Computed values

formula, space group, system, functional, remark, result, experimental value
InTlCs2Br4, "P2/m, #10", -, PET-OMat-S (machine-learned potential), -, cell volume per atom 44.0 Å³ per atom, -
rock-salt CaTe, Fm-3m, +3% biaxial strain in the (110) plane, DFT (r2SCAN), -, E(ε) − E(0) 13.84 meV atom⁻¹; direction-averaged in-plane stress σip (positive for tension) 2.215 GPa, -
Rh2MgB2, "I4/mmm, #139", -, DFT (r2SCAN), -, cell volume per atom 11.6 Å³ per atom, -
Cr5Ta3, "P4/mmm, #123", -, DFT (r2SCAN), -, E_form 0.16 eV per atom, -
SnGe5, "P-4m2, #115", -, SOGGA, -, cell volume per atom 24.4 Å³ per atom, -
S, "Cmcm, #63", external pressure of 2 GPa, HSE06+D3, -, cell volume per atom 22.1 Å³ per atom, "S (Fddd) at ambient pressure: volume = 25.76 Å³/atom (298 K, diffraction)"
Sc3GaAl2N6, P-3m1, -, TASK, -, average electron effective mass 0.43 m_e, -
GaLa2Si, "Pmc2_1, #26", -, DFT-PBEsol, -, lowest optical phonon frequency at Γ (imaginary shown as negative) 61.45 cm^-1; electron-phonon coupling parameter 0.527; electron mean free path at room temperature 2.347 nm, -
Sn3Si5GeC3, "Cm, #8", +3% (001) biaxial strain, DFT (LDA), -, cell volume per atom 18.8 Å³ per atom, -
PtTiGe, "P-6m2, #187", -, hybrid DFT (HSE06), -, electronic density of states near the Fermi level (within about 0.2 eV) 0.245 states/eV per atom; average Fermi velocity 2.911 10⁵ m/s, -
ordered Sn0.5Ge2.5Nb2, "R3m, #160", -, MS-B86bl, -, electronic density of states near the Fermi level (within about 0.2 eV) 0.816 states/eV per atom, -
HgHfTe2, "P3m1, #156", -, DFT (r2SCAN), -, volumetric mass density 7.457 g/cm^3; average nearest-neighbor distance ⟨dNN⟩ 3.107 Å; unit-cell parameter a 3.971 Å; lattice parameter c 10.34 Å; average Te-site bond length (3 nearest neighbors) 2.883 Å, -
Zn2Ag3Ca, "Cmmm, #65", -, DFT (r2SCAN), -, calculated electronic band gap 0.00 eV, -
LaScGeO5, C2/c, -, DFT (LDA), -, average electron effective mass 0.50 m_e, -
Mg2SiTeSe3, Cm, -, DFT-PBEsol, doubtful, mh* (harmonic average over directions) 0.853 m_e, -
SnPbSi2O8, Cmm2, -, SCAN, -, calculated electronic band gap 1.18 eV, -